First-principles data

r2SCAN meta-GGA predicts that CaLa2F8 [C2/m] has a La 5d orbital occupancy per atom of 0.9, an occupied La 5d band center relative to the valence band maximum of -2.14 eV, a La 4f orbital occupancy per atom of 0.2, an occupied La 4f band center relative to the valence band maximum of -1.36 eV, a F 2p orbital occupancy per atom of 5.6 and an occupied F 2p band center relative to the valence band maximum of -1.33 eV.

r2SCAN+rVV10 predicts that K<sub>3</sub>Sc<sub>3</sub>NpTe<sub>8</sub> [R-3m] has an electron effective mass m<sub>n</sub>* (density of states) of 6.2 mₑ, an electron effective density of states (Nc) at room temperature of 3.9e+20 cm^-3, an E(next same-spin CB) − E(lowest CB) of 0.02 eV, a ΔE from CBM to opposite-spin CBM of 0.70 eV, a hole effective mass m<sub>p</sub>* of 0.64 mₑ and a hole density-of-states effective mass of 0.97 mₑ.

r2SCAN meta-GGA predicts that Mn<sub>2</sub>FePt<sub>8</sub> [C2/m] has an ω<sub>p</sub> of 2.79 eV, a r.m.s. Fermi speed of 2.37 ×10⁵ m/s, a ρλ of 18.2 ×10⁻¹⁶ Ω m², an ω<sub>p</sub>,min of 2.67 eV, a largest principal plasma frequency of 2.86 eV and a resistivity–mean free path product along the best axis of 16.4 ×10⁻¹⁶ Ω m².

r2SCAN meta-GGA gives ZnPdTeO<sub>6</sub> [P-31c] an average QTAIM charge of Zn of 1.47 e, an average QTAIM charge of Pd of 1.53 e, an average QTAIM charge of Te of 3.38 e and an average QTAIM charge of O of -1.06 e.

r2SCAN meta-GGA gives YSc(BO3)2 [R-3] a CBM effective mass of 2.00 mₑ.

r2SCAN+U predicts that Sr2Mn2O5 [Pbam] has a max. atomic-sphere spin moment m<sub>s</sub> of 3.19 μ_B and an energy by which the best altermagnetic configuration is favored over the best non-altermagnetic one of -115 meV per magnetic atom. As measured, it has an ordered moment of 3.44 μB (for Mn, at 20 K, by neutron diffraction, on a powder).

HSE06 hybrid DFT gives C<sub>10</sub>H<sub>8</sub>F<sub>3</sub>NO [P-1] a calculated minimum direct energy gap of 4.03 eV and a calculated fundamental gap including spin–orbit effects of 4.03 eV.

r2SCAN meta-GGA predicts that Zr<sub>2</sub>FeCo [P4/mmm] has an ε<sub>2</sub>^inter(3 eV) of 19 and an ε<sub>2</sub>^inter(5 eV) of 12.

r2SCAN shifted to the HSE06 gap predicts that TlAgSe [Pnma] has a RI (long-wavelength limit) of 3.48, a high-frequency dielectric constant of 12.1, an index of refraction at 589 nm of 4.49, a birefringence in the long-wavelength limit of 0.189, an optical anisotropy Δn (589 nm) of 0.476 and a direct optical absorption onset E<sub>onset</sub> at 1 μm⁻¹ of 1.44 eV.

r2SCAN meta-GGA predicts that SrY<sub>2</sub>InO [P4/mmm] has an unscreened Drude plasma frequency ħω_p of 2.96 eV, a minimum principal-axis bare plasma energy ħω_p,min of 2.44 eV, a lowest volume plasmon energy E<sub>p</sub> of 0.66 eV, a photon-energy span of the clear window above the plasmon of 0.01 eV, a quasi-static Q<sub>LSPR</sub> (−ε<sub>1</sub>/ε<sub>2</sub>) at 633 nm of 0.19 and a solar absorptance α<sub>s</sub> (opaque) of 48 %.

r2SCAN+rVV10 gives BaIn2Se4 [I422] an in-plane (ab) electron effective mass of 0.59 mₑ and an electron effective mass along the c axis of 0.20 mₑ.

r2SCAN meta-GGA gives Co<sub>2</sub>Ni<sub>2</sub>Pt<sub>7</sub> [P-1] a Co 3d orbital occupancy per atom of 7.6, an occupied Co 3d band centre relative to E<sub>F</sub> of -2.72 eV, a Ni 3d orbital occupancy per atom of 8.7, an occupied Ni 3d band centre relative to E<sub>F</sub> of -2.20 eV, a Pt 5d orbital occupancy per atom of 9.0 and an occupied Pt 5d band centre relative to E<sub>F</sub> of -3.61 eV.

r2SCAN meta-GGA predicts that the 99Ru Mössbauer spectrum of Sr2PuRuO6 [P21/c] has an isomer shift (IS) at the Ru site relative to Ru metal of -0.29 mm/s, a quadrupolar coupling constant at the Ru nucleus of 0.95 mm/s, a V<sub>zz</sub>(Ru) of 12.3 ×10²¹ V/m² and an asymmetry parameter of the electric field gradient at Ru of 0.26.

r2SCAN+rVV10 predicts that La<sub>3</sub>IrAs [Cmcm] has a minimum La–Ir interatomic distance of 2.82 Å and a minimum La–As interatomic distance of 3.10 Å.

r2SCAN + SOC predicts that SrTe<sub>3</sub>O<sub>8</sub> [P4<sub>2</sub>/m] has a valence-band spin splitting of 0.00 meV, a valence-band spin-splitting coefficient α of 0.00 eV Å, a conduction-band spin splitting Δ<sub>c</sub> of 0.00 meV and a coefficient α of the linear-in-k spin splitting in the conduction band of 0.00 eV Å.

r2SCAN meta-GGA predicts that the 119Sn Mössbauer spectrum of K6InSn2 [R-3m] has a Sn Mössbauer shift δ (w.r.t. CaSnO<sub>3</sub> or SnO<sub>2</sub>) of 2.19 mm/s, a nuclear quadrupole splitting of Sn of -0.81 mm/s, a V<sub>zz</sub>(Sn) of 9.81 ×10²¹ V/m² and an asymmetry parameter of the electric field gradient at Sn of 0.00.